First-principles data

Task: estimate the DFT-PBEsol result for a (11$\bar{2}$0) thin film of ZrWC$_2$ (around 9 Å in thickness, indices relative to the ordered structure's axes, outermost W exchanged for Ti).
Answer: E$_{vac}$ − E$_F$ 3.25 eV

Q: What does DFT-PBEsol give for Zn$_3$STe$_2$ (No. 156)?
A: The lattice parameter a is 4.119 angstrom and the unit-cell edge length c is 20.30 angstrom.

Task: estimate the DFT-PBE result for a (110) thin film of FePt (approximately 11 Å thick, {100} in cubic notation, with silicon replacing the outermost iron) (remark: doubtful).
Answer: spin polarization near E$_F$ -23.44 %

Q: What does MACE-MPA-0 (machine-learned potential) give for CuAu-ordered GaAs$_{0.5}$P$_{0.5}$?
A: The G$_{VRH}$ is 41.65 GPa, the Hill Young's modulus E$_H$ is 105.7 GPa, the formation energy referenced to the F$\bar{4}$3m phases of GaAs and GaP is 4.708 meV per atom, the Poisson's ratio ν$_H$ in the Hill approximation is 0.269, the polycrystalline longitudinal elastic wave velocity v$_l$ is 5.357 km/s and the transverse wave speed c$_T$ in a polycrystalline solid is 3.013 km/s.

Q: What does DFT-r2SCAN give for the (10-10) surface of Li2HfF6 (P-31m) (12.9 Å film)?
A: The ionization potential is 9.27 eV.

Task: estimate the DFT-PBE result for a two-dimensional crystal of ordered Sn$_{0.75}$Ge$_{0.25}$C.
Answer: ionization potential 4.64 eV

Q: What does DFT (LDA) give for a two-dimensional crystal of ZrSnS$_2$Se$_2$ (No. 6) (thickness of 2 layers)?
A: The DOS within ~0.2 eV of E$_F$ is 0.198 states/eV per atom.

Task: estimate the LAK result for cubic perovskite CaRbF$_3$.
Answer: volume per atom 17.7 Å3/atom
Measurements on it find a volume of 17.56 Å³/atom (diffraction).

Q: What does DFT-PBE give for Sn substituting for Sb (site 2 of 2) in a sheet of Bi2Sb2SeSTe4 (1 in 4) (remark: doubtful)?
A: The substitutional energy is 0.00 eV.

Q: What does DFT-PBE give for a Cr3S4-type FeTi$_2$S$_4$(001) slab (t$_{film}$ = 10.5 Å)?
A: The DOS within ~0.2 eV of E$_F$ is 0.792 states/eV per atom, the spin polarization near E$_F$ is -55.33 % and the max. atomic spin moment m$_s$ is 2.682 Bohr magnetons.

Task: estimate the DFT-r2SCAN result for the (10-10) surface of 4H-SiC (P63mc) (8.0 Å film, hydrogen-capped).
Answer: calculated E$_{gap}$ 3.14 eV
When bulk SiC (4H, P63mc) is measured, the band gap is 3.23 eV (300 K).

Q: What does DFT-PBEsol give for a neutral W antisite on the Ge site in WGe$_2$SiO$_8$ (No. 71) (24-atom supercell, referenced to the pure elements) (remark: doubtful: it includes the strain energy of another functional's geometry)?
A: The formation energy E$_f$ is -0.03 eV.

Task: estimate the MS2 result for a C54 TiGe$_2$(100) slab (t$_{film}$ = 7.5 Å) (remark: doubtful: it includes the strain energy of another functional's geometry).
Answer: surface energy σ 1.88 J m-2

Q: What does DFT-PBEsol give for a neutral P vacancy in Ga3PAs2 (P3m1) (24-atom cell)?
A: The average outward movement of the atoms coordinating the defect site is -0.172 angstrom and the largest displacement magnitude among host-lattice atoms is 0.643 angstrom.

Task: estimate the DFT-PBE result for a neutral N monovacancy (next to 3 Sc and 3 Y) in YSc$_2$InN$_4$ (No. 160) (supercell size: 32 atoms).
Answer: average outward movement of the atoms coordinating the defect site 0.066 angstrom and largest displacement magnitude among host-lattice atoms 0.082 angstrom

Q: What does DFT-PBE give for Si-site Al (site 2 of 3) in ordered TiSi$_{0.75}$Ge$_{0.25}$ (No. 10) (doped with 8.33% aluminum, biaxially strained by -1% in the ordered crystal's own (001) plane)?
A: The DOS within ~0.4 eV of E$_F$ is 0.612 states/eV per atom.

Task: estimate the DFT-PBEsol result for beta-Ge$_3$N$_4$ (remark: doubtful: it includes the strain energy of another functional's geometry).
Answer: heat of formation -0.13 eV atom⁻¹
In the lab, Ge3N4 (phase not stated) shows a formation enthalpy of -15.7 kcal/mol (298 K).

Task: estimate the DFT (LDA) result for Mg$_4$Ag$_3$Au (No. 229).
Answer: volume per atom 16.8 Å3/atom

Task: estimate the DFT-PBE result for β-Si3N4 (P63/m) (remark: doubtful: it includes the strain energy of another functional's geometry).
Answer: heat of formation -1.00 eV atom⁻¹
As measured, Si3N4 (P63/m) has a formation enthalpy of -828 kJ/mol (powder, 298.15 K, fluorine combustion calorimetry).

Task: estimate the DFT (LDA) result for a neutral Al monovacancy (site 1 of 3) in ScAl$_3$O$_6$ (No. 146) (40-atom supercell, referenced to the pure elements) (remark: doubtful: it includes the strain energy of another functional's geometry).
Answer: formation energy E$_f$ 12.55 eV

Q: What does DFT-r2SCAN give for SiO2 (P6222)?
A: The heat of formation is -3.01 eV atom⁻¹.
In the lab, SiO2 (chalcedony, P3121) shows a formation enthalpy of -909.11 kJ/mol (298.15 K).

Task: estimate the DFT-PBE result for a CoFe(11$\bar{2}$0) slab (No. 187) (t$_{film}$ = 6.2 Å).
Answer: total magnetic moment per atom 2.23 Bohr magnetons per atom

Task: estimate the DFT-PBE result for monoclinic ZrO$_2$ (No. 14).
Answer: lattice parameter a 5.176 angstrom, b 5.228 angstrom, unit-cell edge length c 5.364 angstrom, mass density 5.721 g/cm^3, mean nearest-neighbour distance 2.088 angstrom and ∠(a, c) of the conventional cell 99.68 deg
When it is measured, a = 5.148, b = 5.203, c = 5.316 Å (on the paper's own axes) and the density is 5.73 g/cm³ (monoclinic).

Q: What does DFT-PBEsol give for a neutral Sb vacancy in BaSb2O6 (P-31m) (27-atom cell, from the pure elements)?
A: The formation energy E$_f$ is 13.54 eV.

Q: What does DFT-PBE give for an ordered Ge$_{0.5}$Si$_{0.5}$O$_2$(001) slab (No. 14) (t$_{film}$ = 4.7 Å)?
A: The calculated min. direct gap is 4.030 eV.

Q: What does DFT-PBEsol give for an InGaPSb(11$\bar{2}$0) slab (No. 160) (t$_{film}$ = 4.2 Å)?
A: The calculated E$_{gap}$ is 1.48 eV.

Q: What does SevenNet-l3i5 (machine-learned potential) give for KRb3Se2Br6Cl6 (R3m) (remark: doubtful: it includes the strain energy of another functional's geometry)?
A: The formation energy referenced to the R$\bar{3}$m phases of K$_2$SeBr$_3$Cl$_3$ and Rb$_2$SeBr$_3$Cl$_3$ is 0.508 meV per atom.

Q: What does MACE-MPA-0 (machine-learned potential) give for a neutral native Co interstitial in Co$_3$NiSi$_8$ (No. 139) (24-atom supercell, referenced to the pure elements)?
A: The formation energy E$_f$ is 0.22 eV.

Task: estimate the DFT-r2SCAN result for the (101) surface of Co5Ge2Si3 (P4/mmm) (10.8 Å film) (remark: doubtful: it includes the strain energy of another functional's geometry).
Answer: surface energy σ 1.46 J m-2

Q: What does DFT-HSE06 give for Si-site Ga (site 6 of 7) in ordered Ge$_{0.125}$Si$_{0.875}$C (No. 156) (with 14.3% gallium) (remark: doubtful)?
A: The total magnetization of the cell is 0.280 Bohr magnetons and the max. atomic spin moment m$_s$ is 0.125 Bohr magnetons.

Task: estimate the DFT-r2SCAN result for the (11-20) surface of NiAl (R-3m) (6.8 Å film).
Answer: surface energy σ 1.92 J m-2

Q: What does DFT-PBE give for CaCu2ZrSn2 (R3m)?
A: The lattice parameter a is 4.479 angstrom, the unit-cell edge length c is 22.59 angstrom, the mass density is 6.294 g/cm^3, the mean nearest-neighbour distance is 2.700 angstrom and the shortest interatomic distance d$_{min}$ is 2.652 angstrom.